DFT results

## Hf5Sn2 in #63
r2SCAN, for the best-conducting or the mean polarisation results
remark: above a zero of ε1 at 1.30 eV that is too damped to count
energy ħω_pl of the lowest plasma resonance (highest-conductivity or mean polarisation): 16.32 eV

## Sc3VO6 in #206, gap: own, wavelength: 589, thickness: 50
r2SCAN+U results
calculated blueshift of the optical absorption onset from the electronic band gap: 0.06 eV
calculated Kane energy parameter of the lowest vertical band-to-band transition: 0.00 eV
n at 589 nm: 2.20
birefringence Δn at 589 nm: 0.000

## CaAuP in #194
r2SCAN results
density: 7.11 g cm⁻³
formation energy with respect to competing phases: -85 meV per atom
N(E_F): 0.04 per eV per atom

## Sc6Sn2O in #225
r2SCAN results
average interband ε_2 from 800 to 2500 nm: 32.2
⟨σ_abs⟩/V over the 700–1350 nm band for a small sphere in H₂O: 9.7 μm² per μm³
⟨σ_abs⟩/V over the 400–700 nm band for a small sphere in H₂O: 16.8 μm² per μm³

## Ti4NbC4 in #87
r2SCAN results
relative width of the superconducting gap distribution on the Fermi surface (r2SCAN functional): 62 %
ξ_clean (r²SCAN): 202 nm
London magnetic penetration depth of the defect-free crystal from r2SCAN: 65 nm
twice the first moment of the Eliashberg function α²F(ω) in r2SCAN: 1107 meV²
r2SCAN logarithmically averaged phonon energy ħω_log: 34.0 meV

## CaCdO2 in #123
r2SCANh results
calculated smallest direct band-gap energy E_g,dir: 2.70 eV
density: 5.77 g cm⁻³
formation energy with respect to competing phases: 1 meV per atom
experiment: Cd0.5Ca0.5O (alloy, Fm-3m): optical gap = 2.83 eV

## NdNiBr in #164
r2SCAN+rVV10 results
heat of formation: -1.15 eV atom⁻¹

## Co2In3 in #164, NM calculation
r2SCAN results
density: 8.85 g cm⁻³
cohesive energy of the solid: 3.19 eV atom⁻¹
N(E_F): 1.105 per eV per atom

## Li2Ta4O11 in #167
r2SCANh results
heat of formation: -3.00 eV atom⁻¹

## CrTiVTe4 in #8
r2SCAN results
shear modulus: 27 GPa
modulus of elasticity: 69 GPa

## Sc3NiC4 in Immm
r2SCAN, harmonic results
ω_max (r2SCAN): 1039 cm⁻¹
lowest r2SCAN phonon frequency at zone-boundary points q = G/2 (negative if imaginary): 125 cm⁻¹
upper-to-lower edge frequency ratio of the lowest phonon band gap (r2SCAN, 1 if no gap): 1.1
harmonic vibrational heat capacity per unit volume at 298 K calculated with r2SCAN: 2.714 MJ/(m³·K)

## CaSc2Se4 in #227
HSE06 results
calculated bandgap energy: 2.62 eV